Within r²SCAN, orthorhombic PdGe2 [Cmce] is found to have a formation enthalpy of -0.1 eV per atom.
cubic PtGe [P213] was studied in r²SCAN, where its formation enthalpy equals -0.3 eV per atom. In experiments on PtGe (Pnma), the formation enthalpy is -90.79 kJ/mol, or -0.4705 eV/atom (direct synthesis calorimetry).
Within r2SCAN+rVV10, orthorhombic AgCs2Cl3 [Pnma] is found to have a formation enthalpy of -1.8 eV per atom.
trigonal Cu2SeS [P-3m1] was studied in r²SCAN, where its formation enthalpy equals -0.1 eV per atom.
La4Si2O7Se3 [I41/amd] was studied in r²SCAN, where its formation enthalpy equals -3.2 eV per atom.
Within r²SCAN, tetragonal Ra3Ge4Se [I4/mcm] (ISPIN = 1) is found to have a formation enthalpy of -1.0 eV per atom.
Within GGA-PBEsol, orthorhombic Cu44NiGe5 [Pmm2] is found to have a formation enthalpy of 0.0 eV per atom.
hexagonal Ga2InNi3 [P6/mmm] was studied in r²SCAN, where its formation enthalpy equals -0.3 eV per atom.
Within r2SCAN+U, CoMnAl2O6 [R3] is found to have a formation enthalpy of -2.5 eV per atom.
trigonal Al4Ga2O9 [P3c1] was studied in r²SCAN, where its formation enthalpy equals -2.9 eV per atom.
Within r²SCAN, tetragonal ZnCo4Fe3 [I41/amd] is found to have a formation enthalpy of -0.2 eV per atom.
Within r2SCAN+rVV10, rhombohedral PbTeSe3 [R3c] is found to have a formation enthalpy of -0.2 eV per atom.